| crystal | space group | case | theory | result | measured |
|---|---|---|---|---|---|
| BaMgCdAs2 | Cmme | carriers: both | hybrid DFT (HSE06) | HSE06 electron effective mass along the lightest direction 0.24 m0; largest principal electron effective mass (HSE06) 1.53 m0; assured electron density-of-states effective mass (HSE06) 0.44 m0; n-type Fermi surface complexity factor Nv*K* from HSE06 1.4; assured n-type complexity factor calculated with the HSE06 hybrid functional 1.4; minimum same-k energy spacing from the lowest conduction band to the next near the conduction band minimum in HSE06 0.37 eV | - |
| FeCo7 | Fm-3m | - | DFT (r2SCAN) | E_form -0.01 eV atom⁻¹ | - |
| Ti4In2CN | P-3m1 | - | DFT (PBEsol) | E_form -0.99 eV atom⁻¹ | - |
| CuHgAlTe3 | P222_1 | temperature: 300 | Boltzmann equation in r2SCAN | average lattice thermal conductivity at 300 K from the Boltzmann transport equation with r2SCAN 0.67 W/m·K; κ_lat along the lowest-conductivity axis (T = 300 K, BTE, r²SCAN) 0.26 W/m·K; κL,max/κL,min at 300 K (r2SCAN, BTE) 3.35; mean fractional phonon linewidth ⟨Γ/ω⟩ at T = 300 K from r²SCAN 4.5 %; off-diagonal fraction κOD/κL at 300 K (BTE, r2SCAN) 19.99 % | - |
| Al2TeO6 | P42/mnm | - | r2SCAN, at 300 K with vibrations | phonon-corrected volume V at 300 K from the r2SCAN meta-GGA 9.72 Å³ per atom | - |
| Ba2TiO4 | Pnma | temperature: 300 | Boltzmann equation in the hybrid HSE06 | mean phonon thermal conductivity at 300 K from Boltzmann transport with the HSE06 hybrid functional 2.00 W/m·K; lattice contribution to the thermal conductivity at 300 K, minimized over direction (Boltzmann equation, HSE06 hybrid functional) 1.66 W/m·K; κph anisotropy ratio (max/min, 300 K, HSE06-BTE) 1.33; HSE06 average phonon linewidth-to-frequency ratio at 300 K 3.2 %; relative weight of the Wigner coherence term in κ_lat at 300 K (BTE with the HSE06 hybrid functional) 13.44 % | - |
| Ruddlesden–Popper Sr3Ru2O7 | Ccce | - | DFT (r2SCAN) | average volume per atom 13.1 Å³ per atom | Sr3Ru2O7 (I4/mmm): volume = 12.96 Å³/atom (diffraction) |
| CdSnP2 | Pna21 | - | DFT (r2SCAN) | E_form -0.17 eV atom⁻¹ | CdSnP2 (I-42d): formation enthalpy = -89.8 kJ/mol |
| ScTi2B6 | P6/mmm | (10-11) face | DFT (r2SCAN) | γ_surf 3.55 J/m² | - |
| Pb2SnAs2 | R-3m | - | optB86b-vdW | ρ_calc 8.16 g/cm^3; energy relative to competing phases 26 meV per atom; electronic density of states at the Fermi level N(EF) 0.29 per eV per atom | - |
| Ca2Pd6H | Fm-3m | - | DFT (r2SCAN) | bulk modulus B 116 GPa | - |
| ordered Ba1.5Sr1.5Ag2Te7 | P-3 | (0001) face | r2SCAN+rVV10 | IP 5.25 eV | - |